Co$_{2}$GeS$_{4}$ [I$\bar{4}$2m] / r²SCAN / shear modulus 28 GPa / Young's modulus 71 GPa
CoRhBi$_{3}$ [Cmmm] / LDA / shear modulus 18 GPa / Young's modulus 50 GPa
Ni$_{2}$Pd$_{4}$Te [P4/mmm] / PBEsol / shear modulus 49 GPa / Young's modulus 132 GPa
Fe$_{4}$Al$_{2}$O$_{9}$ [P$\bar{3}$c1] / r²SCAN / shear modulus 104 GPa / Young's modulus 271 GPa
Fe$_{3}$InRh$_{2}$O$_{9}$ [R$\bar{3}$c] / r2SCAN+U / shear modulus 78 GPa / Young's modulus 207 GPa
Nd$_{5}$Co$_{7}$BH$_{9}$ [P4/nmm] / r²SCAN / shear modulus 53 GPa / Young's modulus 134 GPa
TiMn$_{2}$ [I4/mmm], spin polarisation off / r²SCAN / shear modulus 115 GPa / Young's modulus 295 GPa [lab value: TiMn2 (P63/mmc): Young's modulus = 217 GPa (micro-indentation at room temperature)]
CdGa$_{2}$Bi$_{2}$Se [P6$_{3}$mc] / r2SCAN+rVV10 / shear modulus 22 GPa / Young's modulus 56 GPa
A15 Ti$_{3}$Au / r²SCAN / shear modulus 77 GPa / Young's modulus 196 GPa
Hf$_{2}$FeC$_{2}$ [I4/mmm] / r²SCAN / shear modulus 122 GPa / Young's modulus 304 GPa
Mg$_{5}$Fe$_{3}$H$_{20}$ [I$\bar{4}$] / PBEsol / shear modulus 44 GPa / Young's modulus 108 GPa
KCu$_{2}$O$_{2}$ [Cmcm] / r2SCAN+U / shear modulus 27 GPa / Young's modulus 70 GPa
Hf$_{2}$TcPd [Fm$\bar{3}$m] / r²SCAN / shear modulus 66 GPa / Young's modulus 177 GPa
Ni$_{12}$Ga$_{7}$GeAs$_{4}$ [Pm] / r²SCAN / shear modulus 61 GPa / Young's modulus 159 GPa
ZnMn3O4 [Pmm2] / r2SCAN+U / shear modulus 29 GPa / Young's modulus 81 GPa
Ba$_{4}$Mo$_{2}$ReO$_{12}$ [R$\bar{3}$m] / r²SCAN / shear modulus 62 GPa / Young's modulus 158 GPa
ScCo2Tl [Pmma] / PBEsol / shear modulus 47 GPa / Young's modulus 122 GPa
AgIn$_{2}$AsS$_{2}$ [I$\bar{4}$m2] / r2SCAN+rVV10 / shear modulus 17 GPa / Young's modulus 47 GPa
Sc$_{2}$HPO [P3m1] / r2SCAN+D4 / shear modulus 80 GPa / Young's modulus 198 GPa
Gd$_{3}$In$_{5}$O$_{12}$ [R$\bar{3}$] / r²SCAN / shear modulus 55 GPa / Young's modulus 147 GPa
LaAl$_{2}$ [I4$_{1}$/amd] / r²SCAN / shear modulus 37 GPa / Young's modulus 94 GPa
Mn2CuAl [P4/mmm] / r²SCAN / shear modulus 65 GPa / Young's modulus 160 GPa
MnFe2O4 [R3m] / r2SCAN+U+rVV10 / shear modulus 43 GPa / Young's modulus 115 GPa
pyrochlore Gd$_{2}$Zr$_{2}$O$_{7}$ / r²SCAN / shear modulus 95 GPa / Young's modulus 242 GPa [lab value: shear modulus = 92 GPa (ultrasonic pulse-echo), Young's modulus = 205 GPa (powder)]
Li$_{2}$Mn$_{2}$GeO$_{5}$ [Cmc2$_{1}$] / r²SCAN / shear modulus 32 GPa / Young's modulus 86 GPa
ScCo$_{5}$Si$_{2}$ [P4/mmm] / PBEsol / shear modulus 43 GPa / Young's modulus 117 GPa
Cd2TiF6 [R-3] / r2SCAN+U / shear modulus 8 GPa / Young's modulus 19 GPa
KFe$_{2}$OF$_{5}$ [P4/mmm] / r2SCAN+U / shear modulus 52 GPa / Young's modulus 134 GPa
Nb$_{2}$O$_{3}$ [C2/c] / r²SCAN / shear modulus 114 GPa / Young's modulus 294 GPa
Ti$_{4}$Mn$_{6}$GeSi [P$\bar{3}$m1] / PBEsol / shear modulus 104 GPa / Young's modulus 271 GPa
FePdAl$_{2}$ [P4/mmm] / r²SCAN / shear modulus 95 GPa / Young's modulus 234 GPa
BaSe3 [P-421m] / r²SCAN / shear modulus 20 GPa / Young's modulus 51 GPa